GGA-PBE gives alpha-CsCrCl$_3$ [P6$_3$/mmc] a theoretical density of 3.30 g/cm³, an energy relative to competing phases of 83 meV per atom and a cohesive energy E$_c$ of 3.25 eV/atom.

HSE06+D3 predicts that Hg3S2 [P-1] has a formation energy from the elements of -0.2 eV/atom.

r²SCAN predicts that Nb$_2$FeC [P6$_3$/mmc] (spin-unpolarized) has a theoretical density of 8.01 g/cm³, a cohesive energy E$_c$ of 6.32 eV/atom and a total DOS at the Fermi energy of 1.074 per eV per atom.

r2SCAN+rVV10 predicts that Ba$_2$OSe [R$\bar{3}$m] has an O p character of the valence band edge of 9 %.

GGA-PBE predicts that YFe(BO3)2 [R-3] has a theoretical density of 4.10 g/cm³, an energy relative to competing phases of 47 meV per atom and a cohesive energy E$_c$ of 6.46 eV/atom.

r²SCAN gives Li4Mn4NiAs4 [Cm] a theoretical density of 4.69 g/cm³ and a cohesive energy E$_c$ of 3.26 eV/atom.

r²SCAN gives MnClF$_2$ [P4/mmm] a net spin moment of 1.0 μ_B/atom.

GGA-PBE predicts that Ti$_5$Sb$_2$S$_3$ [R$\bar{3}$m] has a net spin moment of 0.0 μ_B/atom.

HSE06 gives Na4SrSI4 [I4/mmm] a calculated smallest direct gap of 4.19 eV.

GGA-PBE predicts that ZrNiGe [P63mc] has a formation energy from the elements of -0.8 eV/atom.

GGA-PBE predicts that InGaO$_3$ [Pnma] (spin-unpolarized) has a bulk elastic modulus of 170 GPa.

When BaZrF6 (Cmme) is measured, the volume is 15.02 Å³/atom (293 K, diffraction). r²SCAN predicts that BaZrF$_6$ [Fm$\bar{3}$m] has a V/N of 25 Å³/atom.

r²SCAN predicts that Mn$_3$Ta$_6$O$_{11}$ [P$\bar{3}$m1] has a net spin moment of 0.0 μ_B/atom.

r2SCAN+U gives CoF$_4$ [R$\bar{3}$] a largest site-resolved magnetic moment of 3.17 μ_B, a μ_0M_s of 0.00 T and a magnetic energy difference ΔE = E$_{other}$ − E$_{FM}$ (lowest-energy other order) of -2 meV per magnetic atom.

r2SCAN+rVV10 gives ZrNCl [P4/nmm] a theoretical density of 4.64 g/cm³, an energy relative to competing phases of 198 meV per atom and a cohesive energy E$_c$ of 6.02 eV/atom.

r2SCANh gives Hg$_4$SiS$_6$ [Cc] a formation energy from the elements of -0.4 eV/atom.